DFT results

BYNO (space group Fm-3m), uniaxial strain ∥ [111]: +1.5%; PET-OMat-S+D3(BJ) (machine-learned potential); average volume per atom 15.4 Å³/atom; vs observed: unstrained Ba2YNbO6 (Fm-3m): volume = 14.99 Å³/atom (diffraction)
GaAlN2 (space group P3m1), P3m1 order with 33% unlike pairs; DFT (PBE); average volume per atom 11.2 Å³/atom
α-quartz SiO2 (space group P3221), +3% biaxial strain in the (0001) plane; PBEsol+D3(BJ)-ATM; average volume per atom 13.0 Å³/atom; vs observed: unstrained SiO2 (P3221): volume = 12.55 Å³/atom (diffraction)
SrV4Au3O12 (space group P-1); PBE+U; average volume per atom 11.4 Å³/atom